DFT results

Q: What does r2SCAN+D3(BJ) give for V2MoTe6 (C2/m) (-0.75% uniaxial strain along [010])?
A: The volume is 24.9 Å³ per atom.

Task: estimate the r2SCAN+SOC result for Mg2PtSn (P4/mmm, no. 123).
Answer: volume 19.2 Å³ per atom

Q: What does PBEsol give for TiCd2 (P6/mmm)?
A: The volume is 18.8 Å³ per atom.

Q: What does optB88-vdW give for MoVS3Te (P3m1, no. 156)?
A: The volume is 19.9 Å³ per atom.

Task: estimate the PBEsol result for W4NbC5 (Amm2, no. 38).
Answer: volume 10.5 Å³ per atom

Q: What does r2SCAN give for PbAu2ZnGa (P3m1, no. 156) (remark: doubtful: it relaxed to a cell whose proportions differ from the given one's by over 8%)?
A: The volume is 21.7 Å³ per atom.

Q: What does PBEsol give for CsVBr6 (C2/m, no. 12)?
A: The volume is 33.6 Å³ per atom.

Task: estimate the r2SCAN result for Cu3AsTe2Se2 (C2).
Answer: volume 23.9 Å³ per atom

Task: estimate the rev-vdW-DF2 result for SnTe (Pnma).
Answer: volume 31.9 Å³ per atom
Experimentally, SnTe (Fm-3m) has a volume of 31.55 Å³/atom (diffraction).

Q: What does r2SCAN give for BaCaAg2AsP (C2/m, no. 12)?
A: The volume is 24.1 Å³ per atom.

Task: estimate the HSE06 result for Mn2FeZn (P4/mmm, no. 123) (remark: doubtful: the cell isn't fully relaxed).
Answer: volume 14.3 Å³ per atom

Task: estimate the LDA result for lithium fluoride.
Answer: volume 7.7 Å³ per atom
In the lab, LiF (Fm-3m) shows a volume of 8.17 Å³/atom (diffraction).